Crystal & Space group & Theory & Cell volume per atom [Å3/atom] & experiment \\
\hline
TiZrLaBaN5 & I4/mmm, no. 139 & PET-MAD-S 1.6 (machine-learned potential) & 15.2 & - \\
Pt7ZnV & Imm2, no. 44 & MACE-MPA-0 (machine-learned potential) & 15.1 & - \\
PbRhCe & P-62m, no. 189 & PET-OMat-S (machine-learned potential) & 23.1 & - \\
alpha-PbO2-type GeO2 & Pbcn, no. 60 & DFT-PBEsol & 9.2 & GeO2 (P42/mnm): volume 9.26 Å³/atom (diffraction) \\